DFT results

| Crystal | Symmetry | System | Method | Remark | Result | experimental value |
|---|---|---|---|---|---|---|
| willemite-II trisilicon tetranitride | I-43d | - | MACE-MPA-0 (machine-learned potential) | - | bulk modulus B 259 GPa | Si3N4 (P63/m): bulk modulus 270 GPa (equation of state) |
| ferroelectric lithium metatantalate | - | initial symmetry R3c | r²SCAN | doubtful: it includes the strain energy of another functional's geometry | energy per atom referenced to the C2/c structure -67.03 meV/atom | - |
| SnSi3O8 | Fmm2 | - | HSE06@PBE | - | calculated minimum direct energy gap 5.479 eV | - |
| MnVO4 | Cmmm | - | SevenNet-0 (machine-learned potential) | - | Hill shear modulus 57.49 GPa; modulus of elasticity (Hill average) 153.0 GPa | - |
| MoW2S9 | Cmmm | at 4 GPa | GFN1-xTB (tight binding) | - | mean atomic volume 26.2 Å3/atom | - |
| rock-salt lanthanum monoarsenide | Fm-3m | uniaxial strain ∥ [110]: +1.5%, transverse dimensions constant | MACE-MPA-0 (machine-learned potential) | - | elastic strain energy 2.377 meV/atom; tension-positive uniaxial stress 1.689 GPa | - |
| ZrTaC2 | R-3m | - | GGA-PBEsol | - | mean atomic volume 11.7 Å3/atom | - |
| WMo3S3Te5 | Cm | [010], [001] shear strain component = +1.2% | optB88-vdW | - | electron band mass 0.65 m_e | - |
| In5GaN6 | Pmm2 | - | GGA-PBE | doubtful | Hill shear modulus 56.88 GPa; modulus of elasticity (Hill average) 148.5 GPa; ν_VRH 0.305; empirically estimated Vickers hardness 8.589 GPa; polycrystalline longitudinal sound velocity 5.555 km/s; S-wave velocity of the polycrystalline material 2.940 km/s | - |
| Co2CS | Pmn21 | -1.5% equibiaxial strain in (010) | LDA | - | calculated bandgap 0.00 eV | - |
| MnN | I-4m2 | +1.5% biaxial strain in the (001) plane | PET-OMat-S (machine-learned potential) | - | mean atomic volume 10.1 Å3/atom | - |
| SnSi2CGe2 | I-4m2 | -0.8% equibiaxial strain in (001) | GGA-PBEsol | - | a-axis length 3.652 Å; unit-cell parameter c 16.89 Å; theoretical density 4.898 g/cm3; ⟨d_NN⟩ 2.238 Å; shortest C–neighbor distance in the first coordination shell 2.053 Å; distance from carbon to the furthest atom in its first coordination sphere 2.053 Å | - |
| W2SeTe3 | P3m1 | -4.5% [1-100] uniaxial strain | rev-vdW-DF2 | - | average strain perpendicular to the loading direction 0.908 % | - |
| WNiAl3 | I4mm | at 7.5 GPa | rev-vdW-DF2 | - | mean atomic volume 13.4 Å3/atom | - |
| In2PAs | R3m | - | revPBE+D3(BJ) | doubtful: it includes the strain energy of another functional's geometry | formation energy -0.12 eV atom⁻¹ | - |
| In4AlP5 | Imm2 | under biaxial strain of -2.4% in the (100) plane, other dimensions fixed | HSE06@PBE | - | calculated minimum direct energy gap 1.818 eV | Al0.2In0.8P (P63mc): band gap 1.8 eV (nanostructure, 300 K, broad cathodoluminescence peak assigned to the shell) |